Computed values

With DFT-r2SCAN, we obtain for Cu₂ZnSiS₄ (Cmcm) a cell volume per atom of 18.9 Å3/atom. In experiments on Cu2ZnSiS4 (Pmn21), the volume is 18.26 Å³/atom (296 K, diffraction).

Calculations on CuZn₂AlS₄ (I4̄2m) with DFT-r2SCAN yield a cell volume per atom of 19.0 Å3/atom.

With DFT-HSE06, we obtain for InAs₂O₆ (P2₁/c) a cell volume per atom of 14.8 Å3/atom.

Calculations on Tl₂Hf₄N₃ (R3̄m) with DFT-r2SCAN yield a cell volume per atom of 15.7 Å3/atom.